DFT results

## K$_2$PdAs$_2$ (potassium palladium arsenide) (space group Cmcm)
DFT (r2SCAN) results
lowest ω$_{opt}$(Γ) (< 0 if imaginary): 44.43 cm^-1

## ScIn$_2$AlN$_4$ (scandium indium aluminum nitride) (space group Pmm2)
DFT (PBE) results
energy relative to the ordered Pmmm structure: -39.76 meV/atom

## GeSiC$_2$ (space group P-6m2), uniaxial [0001] strain of +0.5%
DFT (PBE) results
calculated energy band gap: 1.36 eV

## 4H-SiC (space group P63mc), at 3 GPa
DFT (PBEsol) results
mean atomic volume: 10.2 Å3/atom
experiment: SiC (R3m) at ambient pressure: volume 10.33 Å³/atom (diffraction)

## 4H-Ge (space group P6$_3$/mmc), at 8 GPa
rSCAN results
mean atomic volume: 20.9 Å3/atom
experiment: Ge (Fd-3m) at ambient pressure: volume 22.64 Å³/atom (298 K, diffraction)

## In$_7$P$_4$As$_2$Sb (space group Cm)
SevenNet-l3i5 (machine-learned potential) results
Hill-averaged shear modulus G$_H$: 26.19 GPa
aggregate Young's modulus Y (VRH): 66.95 GPa
ν$_{VRH}$: 0.278
empirical-model Hv: 3.955 GPa
longitudinal wave velocity of the polycrystalline aggregate: 4.142 km s⁻¹
polycrystalline shear wave velocity: 2.297 km s⁻¹

## SnSb$_2$S$_2$Te$_2$, free-standing 2D crystal
DFT (PBEsol) results
conduction-band effective mass: 0.28 m₀

## WMo$_3$S$_6$Se$_2$ (space group P-6m2), uniaxial [11-20] strain of +1.5%
PBE+D3(BJ) results
m$_h$* (harmonic average over directions): 0.753 m₀
energy relative to the unstrained structure: 2.429 meV/atom
uniaxial normal stress (compression negative): 3.012 GPa